Calculated properties

Ga2AlN3 (Cmc21, no. 36), -1.6% biaxial strain in the (001) plane | LDA | harmonic mean of the directional hole effective masses: 0.595 m₀
VWO5 (I4mm, no. 107) | MACE-MPA-0 (machine-learned potential) | average volume per atom: 17.5 Å³ per atom
B1 argentous fluoride | PBEsol | average volume per atom: 14.6 Å³ per atom; vs experiment: volume 14.89 Å³/atom (diffraction)
CdI2-type stannic selenide, -1.5% uniaxial strain along [1-100] | PBE+D3(BJ) | strain averaged over the two transverse directions: 0.478 %
V6Zn2CSe (P4/mmm) | PBEsol | formation enthalpy: 0.33 eV/atom
Ta2NbCo9 (P-3m1, no. 164), -1.5% uniaxial strain along [11-20] | PBEsol | density of states within about 0.4 eV of the Fermi energy: 1.073 states/eV per atom | strain energy: 3.416 meV/atom | σ_uniaxial (tensile > 0): -6.315 GPa
MnCo (R-3m, no. 166), +2% uniaxial strain along [11-20] | MACE-MPA-0 (machine-learned potential) | strain energy: 3.084 meV/atom | σ_uniaxial (tensile > 0): 4.369 GPa
NbW3 (Pm-3m, no. 221) | PBEsol | average volume per atom: 16.5 Å³ per atom
YLuO3 (P3m1, no. 156) | SevenNet-l3i5+D3(BJ) (machine-learned potential) | formation enthalpy: -3.65 eV/atom
SnSSe (P3m1), P3m1 order with 20% unlike pairs | LDA | average volume per atom: 23.0 Å³ per atom
ordered Sn1.5Ge0.5C (I-4m2, no. 119), +1.5% uniaxial strain along [110] | PBEsol | average volume per atom: 19.8 Å³ per atom
VCrCl6, freestanding sheet, -1% uniaxial strain in its plane, at right angles to a shortest lattice vector | HSE06 | maximum local spin moment: 2.949 μB